Simulation summary

r2SCAN+rVV10 shifted to the HSE06 gap predicts that NaTlCl4 [No. 88] has a n_⊥c (λ = 589 nm) of 1.99 and a real part of the refractive index for E ∥ c at 589 nm of 1.90. r²SCAN predicts that EuIrAl4Si2 [No. 123] has a partial DOS of Eu 5d states at E_F per eV and Eu atom of 0.21, a partial DOS of Eu 4f states at E_F per eV and Eu atom of 0.43, a partial DOS of Ir 5d states at E_F per eV and Ir atom of 0.13, a partial DOS of Al 3p states at E_F per eV and Al atom of 0.22 and a partial DOS of Si 3p states at E_F per eV and Si atom of 0.18. r2SCAN+rVV10 shifted to the HSE06 gap gives Rb2NpSe3 [C2/m] a refractive index n for 589 nm light polarised normal to (001) of 2.25, a refractive index at 589 nm in a direction 20° from the b axis of 2.50 and a n (λ = 589 nm, E at 20° to a) of 2.53. r²SCAN predicts that Ru3Ir5 [No. 25] has a reflectance at a wavelength of 450 nm of 71 %, a reflectance at a wavelength of 550 nm of 67 %, a reflectance at a wavelength of 633 nm of 65 % and a reflectance at a wavelength of 650 nm of 65 %. r2SCAN+SOC gives Mn3SbTe3 [P63/m] a magnetic anisotropy constant K of 1.75 MJ/m³ and a magnetocrystalline anisotropy energy of 0.69 meV per magnetic atom. r²SCAN predicts that BaLaSi [No. 62] has a principal component of the electric field gradient at the barium site of -4.87 ×10²¹ V/m², an EFG asymmetry parameter η at the Ba site of 0.35, a magnitude of the Ba quadrupole coupling constant of 27.8 MHz, a highest Ba NQR frequency of 14.2 MHz, a principal component of the electric field gradient at the lanthanum site of -8.81 ×10²¹ V/m² and an EFG asymmetry parameter η at the La site of 0.78. r2SCAN+rVV10 predicts that Cs2N2F [No. 12] has a C11 of 32.9 GPa, a C12 of 11.4 GPa, a C13 of 18.8 GPa, a C22 of 31.0 GPa, a C23 of 21.0 GPa and a C33 of 39.1 GPa. r²SCAN gives Sr2RhZnN [P4/mmm] a bulk modulus of 67 GPa. r²SCAN gives WMn3B4 [No. 6] a shear modulus of elasticity of 188 GPa, a modulus of elasticity in tension of 453 GPa, a Poisson coefficient of 0.20, a mass per unit volume of 8.98 g/cm³, a hydrostatic bulk modulus of 254 GPa and a universal elastic anisotropy (A_U) of 0.14. r²SCAN predicts that Mg6Pd5Au [No. 65] has a density of states at the Fermi level with spin-orbit coupling of 0.35 per eV per atom. HSE predicts that ThNF [No. 166] has a calculated electronic band gap of 3.3 eV. As measured, it has a band gap of 3.0 eV (approximate experimental value). r²SCAN predicts that Y4CrGa12 [No. 229] has an occupation n_4p per Ga atom of 2.0 and a DOS-weighted average of E − E_F over occupied Ga 4p states of -3.26 eV. r2SCAN+SOC predicts that Ti2O(PO4)2 [No. 2] has a r²SCAN energy gap with spin-orbit interaction of 3.51 eV. r2SCAN+U predicts that Sr3CoIrO6 [No. 15] has a magnetization M of 0.4 μB per atom. r2SCAN+rVV10 gives Cs2LiInCl6 [No. 166] a ∂E_g/∂p of 71.4 meV/GPa, a calculated volume deformation potential of the band gap a_V of -1.67 eV, a calculated direct band gap deformation potential ∂E_g,dir/∂ln V of -1.67 eV and a hydrostatic bulk modulus of 23.4 GPa. r²SCAN predicts that KClF4 [No. 140] has a conduction-band effective mass of 1.90 mₑ. r²SCAN predicts that Sr4Nb5O15 [No. 12] (remark: metallic, and in good metals electrons carry most of the heat) has a K/G of 1.91, a longitudinal sound velocity of 7.82 km s⁻¹, a v_t of 4.34 km s⁻¹, a Debye-averaged speed of sound of 4.83 km s⁻¹, a Debye temperature (Θ_D) of 606 K and an amorphous limit of the lattice thermal conductivity of 1.6 W/mK. r²SCAN gives RhPd4Pt15 [P4/mmm] an occupation n_4d per Rh atom of 8.1, a DOS-weighted average of E − E_F over occupied Rh 4d states of -2.78 eV, an occupation n_4d per Pd atom of 9.2, a DOS-weighted average of E − E_F over occupied Pd 4d states of -2.87 eV, an occupation n_5d per Pt atom of 8.9 and a DOS-weighted average of E − E_F over occupied Pt 5d states of -3.36 eV. r²SCAN predicts that Ca3YCo8P8 [No. 123] has an occupation n_4d per Y atom of 2.3, an occupation n_3d per Co atom of 8.0, a DOS-weighted average of E − E_F over occupied Co 3d states of -2.24 eV, an occupation n_3p per P atom of 3.9 and a DOS-weighted average of E − E_F over occupied P 3p states of -4.92 eV. r2SCAN+rVV10 predicts that C6H2N10O10 [No. 14] has an energy separation between the two highest valence bands of 0.00 eV. r²SCAN predicts that NiIr3Si2 [Pmc21] has a heat of formation of -0.5 eV/atom. r²SCAN gives ordered Zr0.5Ti1.5Ru [No. 123] a heat of formation of -0.5 eV/atom. r²SCAN predicts that ScTa2C3 [Immm] has an optical dielectric constant (real part, 633 nm) of 5.5 and an imaginary dielectric function ε_2(633 nm) of 7.1. r2SCAN+U predicts that ZnMn2F6 [No. 136] has a hole effective mass m_h* in the (001) plane of 2.8 mₑ.